First-principles data

r2SCAN meta-GGA run on FeCoAl3 (P4mm) finished: E_form = -0.35 eV atom⁻¹
r2SCAN meta-GGA run on Ag2Pd3S4 (P2_1/c, monoclinic) finished: E_form = -0.33 eV atom⁻¹
r²SCAN+rVV10 run on FeTe2 (Pa-3, cubic) finished: E_form = -0.06 eV atom⁻¹; vs experiment: FeTe2 (ε, Pnnm): formation enthalpy = -17.3 kcal/mol (298 K)
r2SCAN meta-GGA run on ZrMn2Ir3 (P-3m1, trigonal) finished: E_form = -0.57 eV atom⁻¹
r2SCAN meta-GGA run on BaHfWO6 (P2_12_12_1, orthorhombic) finished: E_form = -3.14 eV atom⁻¹
r2SCAN meta-GGA run on Ba3IrO6 (P2_1/c, monoclinic) finished: E_form = -2.23 eV atom⁻¹
r2SCAN meta-GGA run on CoFe3N4 (P-43m, cubic) finished: E_form = -0.05 eV atom⁻¹
r²SCAN+rVV10 run on GaSn2Sb (Pmm2, orthorhombic) finished: E_form = 0.11 eV atom⁻¹
r2SCAN meta-GGA run on Cu3SiO5 (Pmn21) finished: E_form = -1.35 eV atom⁻¹
r2SCAN meta-GGA run on SrWBS5 (Pc) finished: E_form = -1.00 eV atom⁻¹
r2SCAN meta-GGA run on BaCr2SnS5 (P-1) finished: E_form = -1.21 eV atom⁻¹
r2SCAN meta-GGA run on Rb3Y2(AsO4)3 (C2/c) finished: E_form = -2.31 eV atom⁻¹
r2SCAN meta-GGA run on PdAgGa2 (F-43m, cubic) finished: E_form = -0.12 eV atom⁻¹
r²SCAN+rVV10 run on NiIn2Sb3 (Amm2, orthorhombic) finished: E_form = -0.16 eV atom⁻¹
r²SCAN+U run on ZnNiRhO4 (Imma, orthorhombic) finished: E_form = -1.29 eV atom⁻¹
r2SCAN meta-GGA run on Lu3O4 (Pnma) finished: E_form = -3.53 eV atom⁻¹
r2SCAN meta-GGA run on YCu (Pm-3m) finished: E_form = -0.22 eV atom⁻¹; vs experiment: formation enthalpy = -39 kJ/mol, or -0.2 eV/atom
r2SCAN meta-GGA run on BeW2N4 (R3m, rhombohedral) finished: E_form = -0.64 eV atom⁻¹
r²SCAN+U run on ScTiRuO6 (P312) finished: E_form = -2.63 eV atom⁻¹
r²SCAN+rVV10 run on Au6AlP3 (P-3m1) finished: E_form = 0.04 eV atom⁻¹
r2SCAN meta-GGA run on ordered Sr2MgW0.2Mo0.8O6 (P-1, triclinic) finished: E_form = -2.92 eV atom⁻¹
r²SCAN+rVV10 run on ScAlZrSe5 (Pnma, orthorhombic) finished: E_form = -1.49 eV atom⁻¹
r²SCAN+U run on Sr3NiO5 (P4/mmm, tetragonal) finished: E_form = -2.36 eV atom⁻¹
r2SCAN meta-GGA run on low-cristobalite AlPO4 (C2221) finished: E_form = -2.85 eV atom⁻¹; vs experiment: AlPO4 (phase not stated): formation enthalpy = -1733.8 kJ/mol (single crystal, 298 K)
r2SCAN meta-GGA run on Y2Ge (Cmcm) finished: E_form = -0.76 eV atom⁻¹
HSE06 hybrid DFT run on Fe3ScO6 (R32) finished: E_form = -2.22 eV atom⁻¹
r²SCAN+rVV10 run on La5CeTh9 (P3m1, trigonal) finished: E_form = 0.03 eV atom⁻¹
r²SCAN+rVV10 run on Ag3Sn2Te5 (R-3m) finished: E_form = -0.15 eV atom⁻¹
r²SCAN+rVV10 run on GeW2S6 (C2, monoclinic) finished: E_form = -0.74 eV atom⁻¹
r²SCAN+rVV10 run on Ga3CrTe6 (P2_1/m, monoclinic) finished: E_form = -0.37 eV atom⁻¹
r2SCAN meta-GGA run on W2Ge (Pmma) finished: E_form = 0.10 eV atom⁻¹
r2SCAN meta-GGA run on Mn2Au3Si (P4/nmm) finished: E_form = -0.09 eV atom⁻¹